Simulation summary

Sn5S4Se (space group Immm), +2% biaxial strain in the (001) plane; PBE; energy relative to the unstrained structure: 6.046 meV/atom; direction-averaged in-plane stress σip (positive for tension): 1.880 GPa
C1 N2 Nb1 Zr2 (space group P3m1); PBE; atomic volume: 11.9 Å3/atom
Ga1 O6 Sr2 Ta1 (space group I4/m), uniaxial strain ε = -2% along [001]; PBEsol; energy relative to the unstrained structure: 3.545 meV/atom; uniaxial stress (tension positive): -4.642 GPa
rock-salt TiN (space group Fm-3m), -1.5% uniaxial strain along [001]; PET-OMat-S (machine-learned potential); energy relative to the unstrained structure: 3.357 meV/atom; uniaxial stress (tension positive): -7.622 GPa
N2 W1 Zr1 (space group R-3m); r²SCAN (remark: doubtful: it includes the strain energy of another functional's geometry); formation energy: -0.92 eV atom⁻¹
Br1 Cl2 Cs1 Sn1 (space group P4/mmm), +3% equibiaxial strain in (001), other strain components zero; HSE06@PBE; calculated band-gap energy: 1.52 eV; vs lab value: unstrained Br1 Cl2 Cs1 Sn1 (alloy, Pm-3m): band gap = 2.42 eV (diffuse reflectance)
Te2 V1, 2D sheet; PBEsol; mean NN distance: 2.666 Å; thickness between the outermost atoms: 3.487 Å; a: 3.492 Å; mean distance between the tellurium site and the 3 closest atoms: 2.666 Å
N1 Ta2 (space group I41/amd); r²SCAN; density of states N(E) averaged over approximately EF ± 0.2 eV: 0.362 states/eV per atom
Cd1 Ga2 Ge1 O8 Zn2 (space group Cm); PBE (remark: doubtful); direction-averaged hole mass mh (harmonic mean): 2.432 m_0
Nb1 O6 Sr2 Zr1 (space group Amm2), under 2 GPa pressure; PBEsol; calculated band-gap energy: 0.00 eV
Li1 Pt2 (space group Fd-3m); r²SCAN (remark: doubtful); density of states N(E) averaged over approximately EF ± 0.2 eV: 0.376 states/eV per atom
Fe5 Ni2 Pd2 Pt1 (space group P4mm), with the lattice vectors of Fe5Co2PtNi2; rSCAN; density of states N(E) averaged over approximately EF ± 0.2 eV: 0.873 states/eV per atom; spin polarization around the Fermi energy: -73.07 %; largest atomic spin magnetic moment: 3.175 μ_B
Co (space group Im-3m); MEAM (force field) (remark: doubtful: the cell is unstable against strain in DFT); GH: 79.22 GPa; E_Hill: 209.6 GPa; C11: 240.7 GPa; C12: 174.9 GPa; C44: 140.7 GPa; vs lab value: Co (P63/mmc): shear modulus = 77.47 GPa (averaged experimental value referred to 0 K), Young's modulus = 213 GPa
NaTl-type LiZn (space group Fd-3m); LDA; lowest optical-branch frequency at the BZ center (negative for an imaginary mode): 176.9 1/cm
Cd1 Sb1 (space group Pbca); PBE; atomic volume: 30.3 Å3/atom; vs lab value: volume = 28.46 Å³/atom (diffraction)
S6 Se1 Zn7 (space group Imm2), -1% (001) biaxial strain; mBJ; average electron effective mass: 0.26 m_0
Mg1 O2 Zn1 (space group P-4m2); PBE; calculated band-gap energy: 1.95 eV; vs lab value: Mg1 O2 Zn1 (alloy, P63mc): band gap = 4.5 eV (film)
As2 O6 Pb1 (space group P-31m); PET-OMat-S (machine-learned potential); bulk modulus B0: 114 GPa
GdCr2Cu4Ge6 (space group Cmm2); PBE+U; a: 5.168 Å; b-axis length: 9.201 Å; c: 8.311 Å
Al3 Pt1 (space group P4/mmm); r²SCAN; calculated band-gap energy: 0.00 eV
TiVO4 (space group Imm2); WC; total magnetic moment per atom: 0.16 μB/atom
Mg2CdSnO4 (space group P4mm); MACE-MPA-0 (machine-learned potential); atomic volume: 14.7 Å3/atom
BeZn3S3Se (space group P3m1); HSEsol; calculated band-gap energy: 3.08 eV
TlSbPBr (space group R3m), -0.8% biaxial strain in the (0001) plane; PBEsol; density of states N(E) averaged over approximately EF ± 0.2 eV: 0.139 states/eV per atom; energy relative to the unstrained structure: 0.537 meV/atom; direction-averaged in-plane stress σip (positive for tension): -0.358 GPa